First-principles data

An ultrathin sheet of ordered W₀.₅Mo₀.₅Se₂ [#51] (2 ML) was studied in PBE0@PBE, where its theoretical E_gap equals 2.3 eV. In experiments on W0.5Mo0.5Se2 (monolayer, P63/mmc), the optical gap is 1.63 eV (monolayer, 12 K, photoluminescence).
an ordered Cd₀.₅Zn₀.₅Te(112̄0) slab [#156] (4.5 Å thick film) was studied in HSE06@PBE, where its theoretical E_gap equals 3.1 eV.
Within HSE06@PBE, the (101̄0) surface of MgCd₂Se₃ (magnesium cadmium selenide) [#186] (3.8 Å thick film) is found to have a theoretical E_gap of 2.8 eV.
a HfSiC₂(112̄0) slab [#156] (10.1 Å thick film) was studied in PW91, where its theoretical E_gap equals 1.3 eV.